First-principles data

crystal & symmetry & case & method & result & experiment \\
\hline
Ta4Ni5Ir3 & C2/m & - & MACE-MPA-0 (machine-learned potential) & bulk modulus K 254 GPa & - \\
Li3AuSe2 & R-3c, #167 & - & DFT-PBEsol & static k value 12.0 & - \\
Ta2B & R3m & on the lattice of Zr2B & HSE12s & DOS within ~0.2 eV of EF 0.691 states/eV per atom & - \\
tungsten diarsenide & P6_3/mmc, #194 & - & DFT-HSE06 & atomic volume 18.9 Å^3/atom & - \\
AuPdSn & F-43m, #216 & fixed AuInSn cell & N12 & DOS within ~0.2 eV of EF 0.553 states/eV per atom; Fermi velocity averaged over the Fermi surface 7.520 10⁵ m/s & - \\
grumiplucite (HgBi2S4) & - & - & r2SCAN50 & calculated minimum direct energy gap 4.167 eV & band gap = 1.41 eV (powder, diffuse reflectance) \\
gray As & R-3m & -2% uniaxial strain along [11-20] & rVV10 & DOS within ~0.2 eV of EF 0.127 states/eV per atom; energy relative to the unstrained structure 2.180 meV per atom; longitudinal stress in uniaxial tension (+) or compression (−) -1.421 GPa & - \\
ZnCdSn3O8 & Cm, #8 & - & r2SCAN+D3(BJ) & static k value 10.5 & - \\
TiNiCuSi2 & I-4m2, #119 & fixed ZrNiCuSi2 cell & DFT-HSE06 & calculated E_gap 0.00 eV & - \\
B2NP & P3m1 & +1% biaxial strain in the (10-10) plane & DFT (LDA) & energy relative to the unstrained structure 3.072 meV per atom; avg. in-plane stress (+ = tension) 6.040 GPa & - \\
LaScIn & P4/nmm, #129 & - & HISS & DOS within ~0.2 eV of EF 1.123 states/eV per atom & - \\
Ti2RuCu & P4/mmm & - & r2SCAN+D3(BJ) & formation enthalpy -0.43 eV atom⁻¹ & - \\
TiHfZn4 & F-43m & on the lattice of TiNbZn4 & HSE12 & DOS within ~0.2 eV of EF 0.230 states/eV per atom; spin polarization near EF -2.01 %; largest atomic spin magnetic moment 1.628 μ_B & - \\
InGaNAs & Pmc2_1, #26 & - & PET-OMat-S (machine-learned potential) & atomic volume 19.4 Å^3/atom & - \\
rhombohedral aluminum carbide & R-3m, #166 & shear strain of +1.8% between the [0001] and [11-20] directions & PBEsol0 & calculated minimum direct energy gap 3.567 eV; energy relative to the unstrained structure 1.332 meV per atom; shearing stress 2.110 GPa & - \\
hexagonal tantalum diboride & - & - & r2SCAN+rVV10 & atomic volume 9.1 Å^3/atom & volume = 8.81 Å³/atom (diffraction) \\